Computed values

Crystal & Symmetry & System & Method & Remark & Result & experiment \\
\hline
MgCr₇O₁₂ & Im-3 & - & PBE+U & - & largest spin moment on one atom 3.060 μB & - \\
Ti₂NbTa₂C₅ & R3m & - & PET-OMat-S (machine-learned potential) & - & volume 10.9 Å³ per atom & - \\
H₄AsF & P6₃mc & - & r2SCAN+D4 & doubtful & hole mass (harmonic mean over directions) 4.687 m_e & - \\
ZnGaAl & R-3m & - & DFT (PBEsol) & - & density of states within about 0.2 eV of the Fermi level 0.330 states/eV per atom & - \\
Li₆CTe & P-6m2 & - & PET-OMat-S (machine-learned potential) & without LO-TO splitting & highest zone-center phonon frequency 559 cm⁻¹ & - \\
GeHfO₃ & Pm-3m & - & vdW-DF-cx & - & volume 13.4 Å³ per atom & - \\
ordered TiSi₀.₅Ge₀.₅ & P-6m2 & - & rSCAN & doubtful & density of states within about 0.2 eV of the Fermi level 0.338 states/eV per atom & - \\
Ga₂S₂Se & P-3m1 & at 1 GPa & r2SCAN meta-GGA & - & density of states within about 0.2 eV of the Fermi level 0.320 states/eV per atom & - \\
spinel cadmium gallate & - & - & MACE-MPA-0 (machine-learned potential) & without LO-TO splitting & highest zone-center phonon frequency 670 cm⁻¹ & - \\
Pb2FeNbO6 & P4/mmm & +2.4% biaxial strain in the (001) plane, other dimensions held & DFT (PBE) & not the ground state; doubtful & density of states within about 0.2 eV of the Fermi level 0.246 states/eV per atom; energy relative to the unstrained cell 15.60 meV/atom & - \\
TaRuIrCo & Pmmm & -0.8% uniaxial strain along [100] & DFT (PBEsol) & - & calculated band gap 0.00 eV & - \\
CsCl-type lithium auride & - & +1% biaxial strain in the (111) plane & AM05 & - & volume 14.6 Å³ per atom & - \\
copper(I) sulfide & Pn-3m & -3% biaxial strain in the (001) plane & DFT (PBEsol) & - & volume 19.4 Å³ per atom & unstrained Cu2S (P43212): volume = 15.02 Å³/atom (diffraction) \\
4H-Ge & P63/mmc & +3% biaxial strain in the (10-10) plane & GFN1-xTB (tight binding) & - & volume 25.3 Å³ per atom & unstrained Ge (Fd-3m): volume = 22.63 Å³/atom (diffraction) \\
SbBiNAs & R3m & - & PBE+D3(BJ) & - & volume 21.3 Å³ per atom & - \\
KNbO3 & P4mm & - & DFT-LDA & without LO-TO splitting & highest zone-center phonon frequency 569 cm⁻¹ & KNbO3 (orthorhombic perovskite, Amm2): highest zone-centre phonon = 602 cm⁻¹ (ceramic, 300 K, Raman scattering) \\
SiSe2 & Ibam & - & PBE+D3(BJ) & - & volume 27.0 Å³ per atom & volume = 28.28 Å³/atom (diffraction) \\
Sb₂V₂P₃Cl₃ & Pmm2 & at 2 GPa & MACE-MPA-0 (machine-learned potential) & - & volume 21.7 Å³ per atom & - \\
Ti₂Ni₂AlP & R3m & - & DFT-LDA & - & calculated smallest direct gap 0.308 eV & - \\
niobium dioxide & I4₁/amd & - & DFT (PBE) & - & density of states within about 0.2 eV of the Fermi level 0.264 states/eV per atom & - \\
cubic barium titanate & - & - & DFT (PBE) & doubtful: it includes the strain energy of another functional's geometry & formation energy -3.04 eV per atom & BaTiO3 (P4mm): formation enthalpy = -394.8 kcal/mol \\
RbTe₂Se₆ & R-3m & - & rev-vdW-DF2 & - & volume 35.6 Å³ per atom & - \\
HgMnS₂ & Cm & -1.6% biaxial strain in the (001) plane & DFT (PBE) & - & longest distance from S to its first shell of neighbours 2.572 Å; strain normal to the (001) plane 1.354 % & - \\
Ga2AlAs3 & Imm2 & - & DFT (PBEsol) & without LO-TO splitting & highest zone-center phonon frequency 356 cm⁻¹ & - \\
ZrSiCSn & - & 2D form, on the lattice of PbSiCSn & DFT (PBE) & doubtful & work function 4.44 eV & - \\
rhenium tetraboride & Immm & +2.25% biaxial strain in the (010) plane, other dimensions held & DFT (PBE) & - & density of states within about 0.2 eV of the Fermi level 0.223 states/eV per atom; energy relative to the unstrained cell 19.59 meV/atom; mean in-plane stress, positive in tension 16.49 GPa & - \\
C₅Si & P3m1 & +0.75% biaxial strain in the (0001) plane & DFT (PBEsol) & - & lowest optical phonon at the zone centre (negative if imaginary) 279.1 cm⁻¹; mean electronic relative permittivity 6.937; long-wavelength refractive index (mean over directions) 2.634; birefringence (extraordinary less ordinary index) -0.038 & - \\
CaCd2ZnO4 & P3m1 & - & DFT (PBEsol) & - & volume 15.3 Å³ per atom & - \\
HfSn₃Se₈ & - & 2D form, +2% biaxial strain in its plane & DFT-LDA & - & ionization potential 6.16 eV & - \\
CoCuAl & P3m1 & - & DFT (PBEsol) & - & volume 12.0 Å³ per atom & - \\
Cd₃S₂Te & P3m1 & - & DFT-LDA & - & bulk modulus 58 GPa & - \\
TmZrSb & I4/mmm & +3.6% uniaxial strain along [110] & DFT (PBEsol) & - & lattice constant a 4.350 Å; lattice constant c 16.13 Å; density 8.319 g/cm³; mean distance to the nearest neighbour 3.053 Å; shortest distance from Tm to its first shell of neighbours 3.087 Å; longest distance from Tm to its first shell of neighbours 3.192 Å & unstrained TmZrSb (I4/mmm): a = 4.174 Å (powder X-ray diffraction) \\